{"formula": "tetragonal Rh4Zn3Ge", "sg": "P4/mmm, no. 123", "xc": "r2SCAN", "rigidity modulus [GPa]": 91, "E [GPa]": 237}
{"formula": "orthorhombic PdSe2", "sg": "Pbca", "xc": "r²SCAN+rVV10", "rigidity modulus [GPa]": 22, "E [GPa]": 58}
{"formula": "cubic NbMo7", "sg": "Fm-3m, no. 225", "case": "(331) facet", "xc": "r2SCAN", "remark": "perhaps lowered by a distortion", "γ_surf [J/m2]": 2.00}
{"formula": "triclinic LiMgAlMo3O12", "sg": "P-1, no. 2", "xc": "HSE06", "theoretical Eg^dir [eV]": 5.27, "theoretical Eg (with SOC) [eV]": 5.27, "D_calc [g/cm³]": 3.61, "formation energy with respect to competing phases [meV atom⁻¹]": 0}
{"formula": "antiperovskite Mn3IrN", "xc": "r2SCAN", "formation enthalpy [eV/atom]": -0.51}
{"formula": "rhombohedral Sr3Lu4O9", "sg": "R3, no. 146", "xc": "r2SCAN", "D_calc [g/cm³]": 7.50, "formation energy with respect to competing phases [meV atom⁻¹]": 53, "atomization energy per atom [eV/atom]": 6.52}
{"formula": "orthorhombic zinc selenite", "sg": "Pnma, no. 62", "xc": "r2SCAN", "D_calc [g/cm³]": 5.57, "formation energy with respect to competing phases [meV atom⁻¹]": 44, "atomization energy per atom [eV/atom]": 3.65, "experiment": "ZnSeO3 (α): density 3.94 g/cm³"}
{"formula": "rhombohedral Fe7Co", "sg": "R-3m, no. 166", "case": "(11-23) facet", "xc": "r2SCAN", "E_vac − EF [eV]": 4.22}
{"formula": "CaBeO2", "sg": "P3121", "xc": "Slack's formula on r²SCAN's elastic constants", "lattice thermal conductivity at 300 K from the Slack model [W/m·K]": 19.1}
{"formula": "Ba5Bi2O2", "sg": "Ima2", "xc": "r2SCAN", "ε_inf": 7.50, "lowest optical phonon frequency ω_opt(Γ) [cm-1]": -57, "highest Γ-point phonon frequency including LO–TO splitting [cm-1]": 359}
{"formula": "trigonal Mg2InN", "sg": "P-3m1, no. 164", "xc": "r2SCAN", "formation enthalpy [eV/atom]": -0.47}
{"formula": "cubic W3Al", "sg": "Pm-3n, no. 223", "xc": "r2SCAN", "net magnetization [μ_B/atom]": 0.00}
{"formula": "NaTl2MoF6", "sg": "Fm-3m", "xc": "r²SCAN+U", "atomic volume [Å³ per atom]": 16.0, "experiment": "volume 16.17 Å³/atom (diffraction)"}
{"formula": "monoclinic potassium tetratitanate", "sg": "C2/m, no. 12", "xc": "r2SCAN", "net magnetization [μ_B/atom]": 0.00}
{"formula": "rhombohedral Ca3MoO6", "sg": "R-3, no. 148", "xc": "r²SCANh", "theoretical electronic band gap [eV]": 3.84}
{"formula": "orthorhombic V2Mn3Ga", "sg": "Cmmm, no. 65", "xc": "r²SCAN, from the optical spectrum", "intraband plasma frequency [eV]": 3.81}
{"formula": "tetragonal ditantalum silicide", "sg": "I4/mcm, no. 140", "case": "(103) facet", "xc": "r2SCAN", "γ_surf [J/m2]": 2.88}
{"formula": "orthorhombic Ba4Y2Fe2O11", "sg": "Pmc2_1, no. 26", "xc": "r²SCAN+U with the gap of HSE06, with independent particles", "k (film, λ = 248 nm)": 0.80, "248 nm refractive index (RI) of the film": 2.25}
{"formula": "tetragonal Hg2CdZnS4", "sg": "I-42m, no. 121", "xc": "DD-r²SCANH with spin-orbit coupling", "offset of the lowest direct gap above the band gap computed with DD-r²SCANH [eV]": 0.00}
{"formula": "hexagonal Zr4AlC3", "sg": "P6_3/mmc, no. 194", "case": "(10-10) facet", "xc": "r2SCAN", "E_vac − EF [eV]": 3.32}
{"formula": "LiZnPO4", "sg": "Pna21", "xc": "r2SCAN", "theoretical electronic band gap [eV]": 4.90}
{"formula": "Er3O4Cl", "sg": "Cmcm", "xc": "HSE06", "remark": "4f levels left out", "theoretical electronic band gap [eV]": 5.68}
{"formula": "orthorhombic Tl3TaO4", "sg": "Imm2, no. 44", "xc": "r²SCANh", "theoretical electronic band gap [eV]": 3.43}
{"formula": "HfSiO4", "sg": "I41/amd", "xc": "MPB, on r²SCAN with the gap of HSE06", "short-wavelength limit of anomalous group-velocity dispersion in a waveguide [nm]": 505}
{"formula": "CsSmO2", "sg": "P63/mmc", "xc": "a thermal average over PBEsol's bands (fitted to HSE06's)", "m*_cond (electrons, HSE06 bands) [m_0]": 0.501}
{"formula": "2H delafossite cuprous chromite", "xc": "HSE06", "remark": "without scattering by spins", "HSE06 lattice thermal conductivity in the a direction at 300 K from the phonon BTE [W/m·K]": 70.89, "κL along b at 300 K (BTE, HSE06) [W/m·K]": 70.89, "HSE06 κph(300 K) along the crystallographic c axis from the Peierls–Boltzmann equation [W/m·K]": 89.25, "mean lattice contribution to the thermal conductivity at 300 K with all elements monoisotopic (Boltzmann equation, HSE06) [W/m·K]": 79.00, "phonon thermal conductivity in the direction of highest conductivity at 300 K from HSE06 Boltzmann transport calculations [W/m·K]": 89.25, "experiment": "CuCrO2 (R-3m): thermal conductivity 5.5 W/(m K) (polycrystal, 300 K)"}
{"formula": "hexagonal Ti3GeN2", "sg": "P6_3/mmc, no. 194", "xc": "r2SCAN", "spread of the SC gap Δ(k) over the FS (r2SCAN, incl. any SOC correction) [%]": 54, "clean-limit λL (r2SCAN, SOC-corrected where applicable) [nm]": 67, "r2SCAN superconducting coherence length in the clean limit, including any spin-orbit correction [nm]": 108, "electron–phonon coupling constant times mean square phonon energy (r2SCAN, including any spin–orbit correction) [meV²]": 857, "ω_log [meV]": 31.3}
{"formula": "monoclinic Ag2CdSiTe2Se2", "sg": "C2, no. 5", "xc": "G0W0@r²SCAN", "G0W0 Fermi surface complexity factor for electrons": 0.9, "G0W0 electron effective mass along the lightest direction [m_0]": 0.12, "maximum eigenvalue of the G0W0 electron effective mass tensor [m_0]": 0.14, "assured electron complexity factor (G0W0)": 0.9, "assured G0W0 electron DOS effective mass [m_0]": 0.12}
{"formula": "Sr2Cu5Al5", "sg": "Cmmm", "case": "(021) surface", "xc": "r2SCAN", "γ_surf [J/m2]": 1.15}
{"formula": "Cd4BeS5", "sg": "I-4", "case": "(132) surface", "xc": "r²SCAN+rVV10", "γ_surf [J/m2]": 0.62}
{"formula": "tetragonal aluminum sulfide", "sg": "I4_1md, no. 109", "xc": "HSE06", "formation enthalpy [eV/atom]": -1.19, "experiment": "Al2S3 (P61): formation enthalpy -172.9 kcal/mol (298 K, combustion microbomb calorimetry)"}
{"formula": "orthorhombic CdInSbTe", "sg": "Pca2_1, no. 29", "case": "(010) facet", "xc": "r²SCAN+rVV10", "γ_surf [J/m2]": 0.32}